Simulation summary

We ran r²SCAN on orthorhombic Al₃P₂As (space group Imm2) and found that its Hill shear modulus is 49.38 GPa, its E_Hill is 124.2 GPa, its polycrystalline Poisson's ratio ν (Hill average) is 0.258, its hardness (Vickers, empirical estimate) is 7.457 GPa and its polycrystalline longitudinal sound velocity is 7.311 km/s.
When high-temperature clinoenstatite (magnesium metasilicate) (space group C2/c) (-1% uniaxial strain along [001]) is calculated with PET-MAD-S 1.6 (machine-learned potential), the average volume per atom is 11 Å^3/atom. Experiment gives unstrained MgSiO3 (Pbca) a volume of 10.39 Å³/atom (diffraction).
We ran GGA-PBEsol on SiC (space group Cm) (+0.8% uniaxial strain along [010]) and found that its lattice parameter a is 10.81 Å, its b is 2.926 Å, its unit cell dimension c is 5.592 Å, its D_calc is 3.064 g/cm³, its average nearest-neighbor distance is 1.724 Å and its minimum first-shell distance around Si is 1.837 Å. As measured, unstrained SiC (6H, P63mc) has a density of 3.21 g/cm³ (calculated from cell, X-ray).
When cubic iridium manganese nitride (Ir₃MnN) (space group Pm3̄m) is calculated with GGA-PBE (remark: not the ground state), the total magnetic moment per atom is 1.0 μB per atom.
When orthorhombic scandium titanium nitride (ScTiN₂) (space group Pmmn) is calculated with PW91, the computed energy gap is 0.0 eV.
When Si3N4 (space group I-43d) (on the lattice of Ge3N4) is calculated with PBE0@PBE, the computed minimum direct band gap is 4.716 eV. In the lab, unstrained Si3N4 (c (cubic), Fd-3m) shows a band gap of 4.8 eV.
When monoclinic WSeTe (space group Pm) is calculated with r²SCAN, the density of electronic states g(E) within roughly 0.4 eV on either side of the Fermi level is 0.247 states/eV per atom.
We ran DFT-LDA on KInOSe (space group Pmm2) (-1.2% uniaxial strain along [100]) and found that its average volume per atom is 25 Å^3/atom.
When hexagonal La2O3 (space group P-3m1) (+1.5% uniaxial strain along [1-100], other dimensions held) is calculated with GGA-PBEsol, the average nearest-neighbor distance is 2.430 Å, the minimum first-shell distance around O is 2.362 Å and the maximum first-shell bond length around oxygen is 2.738 Å.
We ran GGA-PBE on MnVP2 (space group P-3m1) and found that its density of electronic states g(E) within roughly 0.2 eV on either side of the Fermi level is 0.727 states/eV per atom, its mean carrier speed at the Fermi energy is 2.398 10⁵ m/s, its spin polarization near E_F is -5.20 % and its maximum site-projected spin moment is 1.832 μ_B.
We ran PBEsol+D3(BJ) on TlSbO2 (space group P4mm) (-2.25% biaxial strain in the (001) plane, other dimensions held) and found that its computed minimum direct band gap is 1.223 eV.
We ran HSE06@PBE on monoclinic Si₃Ge₅ (space group Pm) (+1% biaxial strain in the (010) plane) and found that its computed energy gap is 0.7 eV.
When tetragonal lutetium tantalate (LuTaO₄) (space group I4̄m2) is calculated with GGA-PBE, the K_0 is 168 GPa.
When orthorhombic Sr-Eu compound SrEu (space group Cmmm) is calculated with HSEsol, the maximum site-projected spin moment is 7.280 μ_B.
When trigonal MoWSSe₃ (space group P3m1) (+1% biaxial strain in the (0001) plane) is calculated with PBE+D3(BJ), the computed energy gap is 0.7 eV.
When cubic tungsten mononitride (WN) (space group Fm3̄m) is calculated with optB88-vdW, the density of electronic states g(E) within roughly 0.2 eV on either side of the Fermi level is 0.673 states/eV per atom, the mean carrier speed at the Fermi energy is 8.013 10⁵ m/s and the energy relative to wurtzite is 405.3 meV atom⁻¹.
We ran GGA-PBE on rhombohedral gallium aluminum oxide (GaAlO₃) (space group R3c) and found that its directional harmonic mean hole mass ⟨1/m_h*⟩⁻¹ is 1.530 m₀.
When orthorhombic barium lanthanum manganese oxide (Ba₂LaMn₃O₇) (space group Pmmm) is calculated with PBE+U, the total magnetic moment per atom is 1.1 μB per atom.
We ran r²SCAN on trigonal molybdenum tungsten antimonide (MoWSb₂) (space group P3̄m1) (remark: doubtful: it includes the strain energy of another functional's geometry) and found that its formation energy from the elements is 0.4 eV/atom.
When rhombohedral ZnHgSeTe (space group R3m) (-1% biaxial strain in the (10-10) plane) is calculated with Stillinger-Weber (force field) (remark: without LO-TO splitting), the highest phonon wavenumber at q = 0 (without LO–TO splitting) is 309 cm^-1.
We ran PBE+D3(BJ) on trigonal mercury zinc sulfide (HgZnS₂) (space group P3m1) and found that its computed minimum direct band gap is 0.448 eV.
We ran r²SCAN on orthorhombic WSn₂TeS₈ (space group Pmm2) (remark: doubtful: the cells may differ in a second way, such as a distortion that only some of them made, so their differences needn't come from the stated change) and found that its density of electronic states g(E) within roughly 0.4 eV on either side of the Fermi level is 0.272 states/eV per atom.
When monoclinic Mg₂SiGeO₆ (space group Cm) (+1.12% shear strain between [010] and [100]) is calculated with GGA-PBEsol, the average nearest-neighbor distance is 1.816 Å, the minimum first-shell distance around Si is 1.634 Å and the maximum first-shell bond length around silicon is 1.634 Å.
When orthorhombic Al₄PAs₃ (space group Pmm2) is calculated with GGA-PBEsol, the average volume per atom is 22 Å^3/atom.
When monoclinic lutetium niobate (LuNbO₄) (space group P2/c) (+1.5% biaxial strain in the (001) plane, other dimensions held) is calculated with MACE-MPA-0+D3(BJ) (machine-learned potential), the strain energy per atom is 5.801 meV atom⁻¹ and the average in-plane stress (tensile positive) is 4.957 GPa.
When tetragonal CaGeSn₂O₆ (space group P4/mmm) is calculated with GGA-PBE, the effective mass of electrons is 0.26 m₀.
We ran GGA-PBEsol on InC (space group P63mc) and found that its computed energy gap is 0.0 eV.
When tetragonal cesium sodium lead chloride (CsNaPb₂Cl₆) (space group P4/mmm) is calculated with GGA-PBE, the effective mass of electrons is 0.28 m₀.
When hexagonal mercury bismuth oxide (HgBiO₂) (space group P6₃/mmc) is calculated with SevenNet-l3i5 (machine-learned potential), the formation energy from the elements is -0.6 eV/atom.
We ran GGA-PBE on CsNaCd8Bi6 (space group Pmmm) (-0.75% biaxial strain in the (001) plane) and found that its density of electronic states g(E) within roughly 0.4 eV on either side of the Fermi level is 0.288 states/eV per atom and its average in-plane stress (tensile positive) is -0.140 GPa.
We ran r2SCAN+rVV10 on rock-salt hafnium mononitride and found that its density of electronic states g(E) within roughly 0.2 eV on either side of the Fermi level is 0.294 states/eV per atom and its mean carrier speed at the Fermi energy is 11.16 10⁵ m/s.
We ran DFT-LDA on 1T-titanium diselenide (+1% biaxial strain in the (0001) plane) and found that its mean carrier speed at the Fermi energy is 4.211 10⁵ m/s, its strain energy per atom is 1.230 meV atom⁻¹ and its average in-plane stress (tensile positive) is 1.417 GPa.